First-principles data

CaC2-type CeC2 was studied in r2SCAN meta-GGA, where its formation enthalpy equals -0.3 eV per atom. Experiment gives it a formation enthalpy of -97.1 kJ/mol (tetragonal, 298 K).

Within vdW-DF-cx, filled skutterudite PrRu4P12 is found to have a formation enthalpy of -0.7 eV per atom.

Pb3Bi(PO4)3 (space group Cc) was studied in r2SCAN meta-GGA, where its formation enthalpy equals -2.1 eV per atom.

Within DFT (PBE), B20 RuGe is found to have a formation enthalpy of -0.3 eV per atom.

Within HSE06+D3, CaFeSi2O6 hedenbergite is found to have a formation enthalpy of -2.8 eV per atom. When CaFeSi2O6 (C2/c) is measured, the formation enthalpy is -2843.4 kJ/mol (hedenbergite, 298 K).

Within vdW-DF2, chalcopyrite AgAlTe2 is found to have a formation enthalpy of -0.5 eV per atom.

Within OFR2, orthorhombic BeSiN2 is found to have a formation enthalpy of -1.3 eV per atom.

Within SCAN, NaAsSe2 (space group Pbca) is found to have a formation enthalpy of -0.6 eV per atom.

Within MS2, AlH3 (space group R-3c) is found to have a formation enthalpy of -0.1 eV per atom. In the lab, it shows a formation enthalpy of -11.4 kJ/mol (hexagonal, 298 K).

the cesium thulium zinc telluride CsTmZnTe3 (space group #63) was studied in rVV10, where its formation enthalpy equals -1.1 eV per atom.

Within vdW-DF2, Mg7Si4O14(OH)2 (space group #5) is found to have a formation enthalpy of -2.8 eV per atom.

Within PBE+U, the bismuth iron oxide Bi2Fe4O9 (space group #55) is found to have a formation enthalpy of -1.6 eV per atom.

Within vdW-DF2, monoclinic WO2 (space group #14) is found to have a formation enthalpy of -2.2 eV per atom. Experiment gives WO2 (P21/c) a formation enthalpy of -563 kJ/mol (298 K).

L12 ScPt3 was studied in RPBE, where its formation enthalpy equals -1.0 eV per atom. Measurements on it find a formation enthalpy of -380 kJ/mol, or -0.98 eV/atom.

Within r2SCAN+D3, the dysprosium oxide Dy2O3 (space group #206) is found to have a formation enthalpy of -3.9 eV per atom. As measured, it has a formation enthalpy of -446.8 kcal/mol, or -3.875 eV/atom (body-centred cubic, 298.15 K).

Within PET-MAD (a learned potential that was trained on r2SCAN), at its own relaxed structure and not DFT's, rutile-type OsO2 is found to have a formation enthalpy of -1.1 eV per atom. Measurements on it find a formation enthalpy of -294.55 kJ/mol (298 K).

Within vdW-DF-cx, α-SnSe (space group Pnma) is found to have a formation enthalpy of -0.5 eV per atom. Measurements on it find a formation enthalpy of -88.7 kJ/mol (298.15 K).

Within r2SCAN meta-GGA, La2O2(SO4) (space group C2/c) is found to have a formation enthalpy of -3.0 eV per atom.

the osmium germanide OsGe2 (space group #12) was studied in r2SCAN meta-GGA, where its formation enthalpy equals -0.1 eV per atom.

LiClO4 (space group #62) was studied in PET-OMATPES (a learned potential that was trained on r2SCAN), at its own relaxed structure and not DFT's, where its formation enthalpy equals -0.6 eV per atom. In the lab, it shows a formation enthalpy of -381 kJ/mol (298.15 K, evaluated thermochemical table).

Within revPBE, L12 PtCu3 is found to have a formation enthalpy of -0.1 eV per atom. Experimentally, it has a formation enthalpy of -43.2 kJ/mol.

the lanthanum ruthenium phosphide LaRu4P12 (space group #204) was studied in r2SCAN meta-GGA, where its formation enthalpy equals -0.8 eV per atom.

layered LiVO2 was studied in LAK, where its formation enthalpy equals -2.6 eV per atom.

Within vdW-DF3-opt2, TlInP2Se6 (space group #2) is found to have a formation enthalpy of -0.3 eV per atom.